Simulation summary

At the MACE-MPA-0 (machine-learned potential) level, intermetallic Li₄Rh₂MgPb in R3m, rhombohedral shows a cell volume per atom of 16.1 Å³/atom.

According to PET-OMAD-S+D3(BJ) (machine-learned potential), ordered In₀.₇₅Ga₀.₂₅Se₀.₅S₀.₅ in P3m1, trigonal (ε_biax = -3% in the (0001) plane) has a cell volume per atom of 23.9 Å³/atom.

According to GGA-PBE, MoP in P63/mmc has a cell volume per atom of 14.5 Å³/atom. Experiment gives MoP (P-6m2) a volume of 14.35 Å³/atom (diffraction).

At the PET-OMAD-S (machine-learned potential) level, TaNbCN in P4/mmm, tetragonal shows a cell volume per atom of 10.7 Å³/atom.

According to rigid-ion Morse (force field), Si₂GeO₆ in C222, orthorhombic has a cell volume per atom of 14.9 Å³/atom.

According to r²SCAN, CaCdGeP₂ in P6₃mc, hexagonal has a cell volume per atom of 23.3 Å³/atom.

At the GGA-PBEsol level, NaNbS2 in P63/mmc (+1.5% biaxial strain in the (11-20) plane) shows a cell volume per atom of 17.9 Å³/atom. When unstrained NaNbS2 (P63/mmc) is measured, the volume is 17.81 Å³/atom (diffraction).

According to GGA-PBEsol, YVO₃ (yttrium vanadium oxide) in Pm3̄m, cubic has a cell volume per atom of 10.7 Å³/atom. When YVO3 (Pnma) is measured, the volume is 11.14 Å³/atom (diffraction).

At the GGA-PBEsol level, fluorite ceria (ε_biax = -2% in the (111) plane) shows a cell volume per atom of 12.9 Å³/atom. Measurements on unstrained CeO2 (Fm-3m) find a volume of 13.19 Å³/atom (295 K, diffraction).

According to GGA-PBEsol, SnSi3O8 in C2/m (Cm order) has a cell volume per atom of 8.9 Å³/atom.

At the DFT-LDA level, GeScSbTe4 in R3m shows a cell volume per atom of 28.6 Å³/atom.

At the GFN1-xTB (tight binding) level, Ga₃P₂As in Cm, monoclinic (ordered variant in Imm2) shows a cell volume per atom of 22.9 Å³/atom.

According to PET-OMAD-S (machine-learned potential), RbRu₄O₈ (rubidium ruthenium oxide) in I4/m, tetragonal has a cell volume per atom of 11.9 Å³/atom.

At the rigid-ion Morse (force field) level, ordered Mg₀.₅Zn₀.₅O in Pm, monoclinic (ε_biax = +2% in the (010) plane) shows a cell volume per atom of 12.0 Å³/atom.

According to SevenNet-0+D3(BJ) (machine-learned potential), ordered CuIn₀.₅Ga₀.₅O₂ in P3̄m1, trigonal has a cell volume per atom of 12.5 Å³/atom.

According to r²SCAN, intermetallic V₃Pb in P6₃/mmc, hexagonal (ε_biax = +0.5% in the (0001) plane) has a cell volume per atom of 16.2 Å³/atom. Experiment gives unstrained V3Pb (Pm-3n) a volume of 15.04 Å³/atom (diffraction).

According to MACE-MPA-0+D3(BJ) (machine-learned potential), CdZnS2 in P63mc (+2% biaxial strain in the (10-10) plane) has a cell volume per atom of 22.7 Å³/atom.

At the GGA-PBEsol level, ordered Ba₀.₅Sr₀.₅ZrO₃ in P4/mmm, tetragonal (ε_biax = +1.2% in the (001) plane) shows a cell volume per atom of 14.7 Å³/atom.

According to MACE-MPA-0 (machine-learned potential), B2 TiCu in Pm-3m (started as CsCl type) has a cell volume per atom of 14.6 Å³/atom. As measured, TiCu (P4/mmm) has a volume of 14.08 Å³/atom (diffraction).

At the GGA-PBE level, CdHgZn2Se4 in P3m1 (-1% biaxial strain in the (11-20) plane) shows a cell volume per atom of 26.6 Å³/atom.

According to GGA-PBE, In in P63/mmc has a cell volume per atom of 27.8 Å³/atom. Experimentally, In (I4/mmm) has a volume of 25.49 Å³/atom (diffraction).

According to GGA-PBE, Zr₂CrSi₆ (zirconium chromium silicide) in C222, orthorhombic (ε_biax = -1.2% in the (100) plane) has a cell volume per atom of 14.9 Å³/atom.

According to GGA-PBE, YScInN₃ (yttrium scandium indium nitride) in Cmmm, orthorhombic has a cell volume per atom of 13.2 Å³/atom.

According to GGA-PBE, Sc2GaAlN4 in Cm (-3% biaxial strain in the (001) plane) has a cell volume per atom of 10.1 Å³/atom.

At the AM05 level, rock salt tin selenide in Fm3̄m, cubic shows a cell volume per atom of 26.4 Å³/atom. As measured, it has a volume of 27.27 Å³/atom (diffraction).

At the PBE+D3(BJ) level, beta-gallium(II) sulfide ([11̄00] axis strained uniaxially by -1.5%) shows a cell volume per atom of 21.3 Å³/atom. In experiments on unstrained GaS (P63/mmc), the volume is 21.57 Å³/atom (diffraction).

According to r²SCAN, PbGeSi₁₄ in P4̄2m, tetragonal has a cell volume per atom of 21.3 Å³/atom.

According to MACE-MPA-0 (machine-learned potential), AlVO₄ (aluminum vanadate) in P4̄2₁m, tetragonal has a cell volume per atom of 9.9 Å³/atom.

According to PBE+D3(BJ), NbMoS₃Se in P3m1, trigonal (at 3 GPa) has a cell volume per atom of 17.6 Å³/atom.

At the DFT-LDA level, ordered Sc₀.₂₅In₀.₂₅Al₀.₅N in I4̄, tetragonal (ε_biax = -1% in the (001) plane) shows a cell volume per atom of 12.1 Å³/atom.

According to PET-MAD-S 1.6+D3(BJ) (machine-learned potential), ordered In₀.₂₅Ga₀.₇₅Se₀.₇₅S₀.₂₅ in P3m1, trigonal has a cell volume per atom of 24.7 Å³/atom.

According to PET-MAD-S 1.6 (machine-learned potential), CoNi₃Si₈ (cobalt nickel silicide) in Pmmm, orthorhombic (ε_biax = +2% in the (001) plane) has a cell volume per atom of 13.1 Å³/atom.